Computed values

With MACE-MPA-0 (machine-learned potential), we obtain for Ti2MoB6 (P6/mmm) a cell volume per atom of 8.6 Å³/atom. Calculations on GeTe₂ (P3̄m1) with rVV10 yield a cell volume per atom of 29.4 Å³/atom. With vdW-DF-cx, we obtain for SrS (P6₃/mmc) a cell volume per atom of 27.5 Å³/atom. Experimentally, SrS (Fm-3m) has a volume of 27.14 Å³/atom (diffraction). With DFT-PBEsol, we obtain for ZrTaO₄F (P222₁) a cell volume per atom of 13.1 Å³/atom. With PET-OMAD-S (machine-learned potential), we obtain for SiC (I2₁2₁2₁) a cell volume per atom of 10.9 Å³/atom. In the lab, SiC (R3m) shows a volume of 10.35 Å³/atom (diffraction). Calculations on ScInS3 (P21/m) with HSE06+D3 yield a cell volume per atom of 24.7 Å³/atom. Calculations on CdZn₂In₂O₆ (R3m) (at 5 GPa) with DFT-r2SCAN yield a cell volume per atom of 13.0 Å³/atom. Calculations on V₂CP₂ (C2/m) with HSE06+D3(BJ) yield a cell volume per atom of 10.7 Å³/atom. With DFT-r2SCAN, we obtain for Mg₃Zn₃Y₄Mn₂ (I4/mmm) a cell volume per atom of 22.0 Å³/atom. With DFT-HSE06, we obtain for YRhSi (P4/nmm) a cell volume per atom of 18.8 Å³/atom. With GFN1-xTB (tight binding), we obtain for SiSn (P6̄m2) a cell volume per atom of 27.3 Å³/atom. Calculations on Ca2O2Cl3 (C2/m) with SevenNet-l3i5 (machine-learned potential) yield a cell volume per atom of 23.4 Å³/atom.